rSCAN run on rhombohedral cesium trichlorogermanate (space group No. 160), +0.75% uniaxial strain parallel to [1-100] finished: E_strained − E_unstrained = 0.005 meV atom⁻¹, uniaxial normal stress (compression negative) = 0.106 GPa
PBE run on WMoGeSi3 (space group No. 38), -2.25% uniaxial strain parallel to [010] finished: cell volume per atom = 14 Å³ per atom
r2SCAN+rVV10 run on PbGe3Se4 (space group No. 6), under biaxial strain of -1.5% in the (001) plane finished: directional harmonic mean hole mass ⟨1/mh*⟩⁻¹ = 0.421 m0, E_strained − E_unstrained = 3.504 meV atom⁻¹, average in-plane stress (tensile positive) = -1.436 GPa
MACE-MPA-0 (machine-learned potential) run on Rb2NiTe2 (space group No. 71), -2% uniaxial strain parallel to [010] (remark: without LO-TO splitting) finished: highest phonon wavenumber at q = 0 (without LO–TO splitting) = 223 cm^-1
PW91 run on Cu2NiO4 (space group No. 74), under biaxial strain of -0.5% in the (001) plane finished: density of states within about 0.4 eV of the Fermi energy = 0.695 states/eV per atom, E_strained − E_unstrained = 0.166 meV atom⁻¹, average in-plane stress (tensile positive) = -0.709 GPa
PBE run on SrCa6Sn (space group P4/mmm) (remark: doubtful: it includes the strain energy of another functional's geometry) finished: formation energy from the elements = -0.2 eV atom⁻¹
PBEsol run on MnS (manganous sulfide) (space group No. 36), under uniaxial strain of +1.5% in the [100] direction, other dimensions fixed finished: directional harmonic mean hole mass ⟨1/mh*⟩⁻¹ = 1.100 m0, highest spin moment of any atom = 3.811 μ_B, E_strained − E_unstrained = 0.732 meV atom⁻¹, uniaxial normal stress (compression negative) = 1.213 GPa [measured: unstrained MnS (α, Fm-3m): ordered moment 5 μB (for Mn, 4.2 K)]
PBEsol run on RbAu3Se2 (space group P-3m1) finished: calculated direct gap Eg,dir = 1.599 eV
PBE run on antiperovskite Gd3AlC finished: net magnetization = 4.2 Bohr magnetons per atom
PBE run on MgCdZn2O4 (space group No. 156), under biaxial strain of -1% in the (0001) plane finished: directional harmonic mean hole mass ⟨1/mh*⟩⁻¹ = 0.502 m0, E_strained − E_unstrained = 1.640 meV atom⁻¹, average in-plane stress (tensile positive) = -1.819 GPa
HSE06@PBE run on In2Ga6TeSe7 (space group No. 156) finished: calculated bandgap = 1.0 eV
LDA run on NiPS3 (nickel hexathiohypodiphosphate) (space group No. 12), +2.4% uniaxial strain parallel to [010] (remark: not the ground state) finished: density of states within about 0.2 eV of the Fermi energy = 0.634 states/eV per atom, highest spin moment of any atom = 0.001 μ_B [measured: unstrained NiPS3 (monoclinic layered honeycomb, C2/m): ordered moment 1.05 μB (for Ni, quoted from earlier experiment)]
PBE run on NbOS (space group No. 31) finished: density of states within about 0.2 eV of the Fermi energy = 0.494 states/eV per atom
PBE+D3(BJ) run on Nb4S5Se3 (space group No. 156), under biaxial strain of +3% in the (0001) plane finished: E_strained − E_unstrained = 22.48 meV atom⁻¹, average in-plane stress (tensile positive) = 5.934 GPa
PBE run on InGaTe2 (space group No. 23), under biaxial strain of -1% in the (010) plane finished: E_strained − E_unstrained = 0.911 meV atom⁻¹, average in-plane stress (tensile positive) = -0.434 GPa
HSE06 run on anatase HfO2 (space group I41/amd) finished: calculated bandgap = 6.1 eV [measured: HfO2 (phase not stated): band gap 6.0 eV (gate dielectric)]